First-principles data

Within r²SCAN, Ba3Lu4O9 [R32] (-1% biaxial strain in the (0001) plane) is found to have an E_strained − E_unstrained of 2.756 meV atom⁻¹ and a mean in-plane stress (negative in compression) of -2.722 GPa. Within GGA-PBEsol, HgMoO4 [C2/c] (-2.4% biaxial strain in the (100) plane) is found to have an E_strained − E_unstrained of 4.316 meV atom⁻¹ and a mean in-plane stress (negative in compression) of -2.214 GPa. N2OTaY [Ima2] was studied in GGA-PBEsol, where its calculated smallest valence-to-conduction band gap at the same k-point equals 1.328 eV. In the lab, N2OTaY (alloy, Pnma) shows a band gap of 2.1 eV (diffuse reflectance). Within optPBE-vdW, Pb7S3Se4 [R3m] (remark: doubtful: it includes the strain energy of another functional's geometry) is found to have a formation enthalpy of -0.62 eV atom⁻¹.